With HSE12s, we obtain for A15 V₃Ge ([001] axis strained uniaxially by -1%) an average volume per atom of 13.0 Å³ per atom. As measured, unstrained V3Ge (Pm-3n) has a volume of 13.65 Å³/atom (diffraction).
Calculations on ordered MgSi₀.₅Ge₀.₅Sb₂ [I4̄] with SevenNet-l3i5 (machine-learned potential) yield an average volume per atom of 32.1 Å³ per atom.
Calculations on LaScPt₂Zn [I4̄m2] (+1.5% (001) biaxial strain) with PET-OMAD-S (machine-learned potential) (remark: without LO-TO splitting) yield a highest-frequency Γ mode without LO–TO splitting of 234 cm-1.
With HSE06, we obtain for HfNi₂Si₂ [I4/mmm] a formation energy per atom of -0.81 eV/atom.
Calculations on YZrTe [P4/nmm] with PBEsol yield a compression modulus of 91 GPa.
With r2SCAN, we obtain for ordered Ba₀.₅Ca₀.₅Au₂Si₂ [Cmmm] an average volume per atom of 20.1 Å³ per atom.
Calculations on ordered InAs₀.₇₅P₀.₂₅ [Cm] with HSE06 yield a formation energy per atom of -0.35 eV/atom.
With LDA, we obtain for Cu₂CdSiSe₂Te₂ [C2] a minimum optical phonon frequency ω_min at the Γ point (imaginary modes negative) of 46.70 cm-1.
With AM05, we obtain for K₂TlVSe₄ [I4̄2m] (under 0.5 GPa) a calculated minimum direct band gap of 1.186 eV.
With PBEsol, we obtain for disodium telluride [P4/nmm] an average volume per atom of 29.3 Å³ per atom. Experimentally, Na2Te (Fm-3m) has a volume of 32.42 Å³/atom (diffraction).
Calculations on Sr₈RuPt₃ [Pm3̄m] with HISS yield a minimum optical phonon frequency ω_min at the Γ point (imaginary modes negative) of -43.37 cm-1.
Calculations on Ba2Au4AlGaGe2 [C222] with r2SCAN yield a density ρ of 9.364 g/cm³, a mean NN distance of 2.796 Å, an a-axis lattice constant of 6.491 Å, a b lattice parameter of 10.99 Å, a lattice parameter c of 6.485 Å and a Ga–neighbour distance averaged over the 4 closest atoms of 2.656 Å.
Calculations on Sr₃S₂Se [P3̄m1] with PET-MAD-S 1.6 (machine-learned potential) yield a C44 of 39.70 GPa, a Hill-averaged Poisson ratio of 0.232, an aggregate compressional wave velocity VP of 4.889 km/s, a vt (polycrystal) of 2.890 km/s and a Debye temperature derived from elastic moduli of 311.4 K.
Calculations on copper cadmium germanium selenide [I4̄] (at the lattice parameters of Cu₂ZnGeSe₄) with LDA (remark: without LO-TO splitting) yield a highest-frequency Γ mode without LO–TO splitting of 276 cm-1. In the lab, unstrained Cu2CdGeSe4 (Pmn21) shows a highest zone-centre phonon of 277 cm⁻¹ (powder, 295 K, micro-Raman).
Calculations on cobalt triantimonide skutterudite (under 1.5 GPa) with LDA yield an average volume per atom of 22.1 Å³ per atom. In experiments on CoSb3 (Im-3) at ambient pressure, the volume is 23.05 Å³/atom (diffraction).
With LAK, we obtain for Ga₂AlNAs₂ [Cm] a calculated Eg of 0.20 eV.